According to Stillinger-Weber (force field), Cd2ZnSeTe2 [I-4m2, tetragonal] ([001]–[100] shear strain: +3.6%) has a lowest optical phonon at the zone centre (negative if imaginary) of 66.61 cm⁻¹.

At the DFT (LDA) level, VPd [P4/mmm, tetragonal] shows an elastic constant C13 of 170.0 GPa, an elastic constant C33 of 380.9 GPa, an elastic constant C44 of 143.8 GPa, a Poisson's ratio (Hill average) of 0.299, a longitudinal speed of sound in a polycrystal of 6.290 km/s and a transverse speed of sound in a polycrystal of 3.370 km/s.

According to hybrid DFT (HSE06), AgSn2 [R-3m, rhombohedral] (remark: without LO-TO splitting) has a top optical phonon of 124 cm⁻¹.

At the SCAN+rVV10 level, MgIn2SnAs4 [I-42m] (at 0.5 GPa) shows a computed band gap of 0.5 eV.

According to hybrid DFT (HSE06), SrCaPt3Zn [R3m] has a density of states within about 0.4 eV of the Fermi level of 0.268 states/eV per atom, a highest zone-centre vibration of the computed cell of 217.5 cm⁻¹ and an energy of mixing from Ca2Pt3Zn and Sr2Pt3Zn in the R-3m structure of 6.711 meV/atom.

At the r2SCAN+D3(BJ) level, ordered In0.25Al0.5Ga0.25Te0.25Se0.75 [Cm, monoclinic] shows a volume of 28 Å³ per atom.

At the vdW-DF-cx level, ordered W0.5Mo0.5Pt [I4/mmm, tetragonal] (in the WMoRh2 lattice) shows a density of states within about 0.2 eV of the Fermi level of 0.902 states/eV per atom and a mean Fermi velocity of 3.800 10⁵ m/s.

According to PBEsol+DMFT, RuCuZn2 [P4/mmm, tetragonal] has a largest lasting moment of a d shell in the paramagnet of 0.140 μB, a largest instantaneous moment of a d shell of 1.347 μB and a mass enhancement of the quasiparticles of 1.204.

At the DFT (r2SCAN) level, Ge2SnS2Te [P3m1, trigonal] (remark: doubtful: it relaxed to a cell whose proportions differ from the given one's by over 8%) shows a volume of 25 Å³ per atom.

At the DFT-PBEsol level, 8H-SiC [P63mc] (-1.5% uniaxial strain along [0001]) (remark: without LO-TO splitting) shows a top optical phonon of 962 cm⁻¹. When unstrained SiC (3-layer polytype, F-43m) is measured, the highest zone-centre phonon is 795 cm⁻¹ (Raman).

At the PET-OMat-S (machine-learned potential) level, BaPb2Br5Cl [Cm, monoclinic] shows a volume of 38 Å³ per atom.

According to DFT (r2SCAN), RuIrGe2 [P4/mmm, tetragonal] has a volume of 14 Å³ per atom.

At the MACE-MPA-0 (machine-learned potential) level, SiGe2P4 [Fd-3m, cubic] shows a volume of 19 Å³ per atom.

According to HSEsol, TiNbGe2Si2 [C2, monoclinic] has a density of states within about 0.2 eV of the Fermi level of 0.210 states/eV per atom.

At the MACE-MPA-0 (machine-learned potential) level, LaLuScAu3 [I4/mmm] shows a volume of 23 Å³ per atom.

According to SG4, ordered ScAl0.25Ga0.75 [Cm, monoclinic] has a volume of 19 Å³ per atom.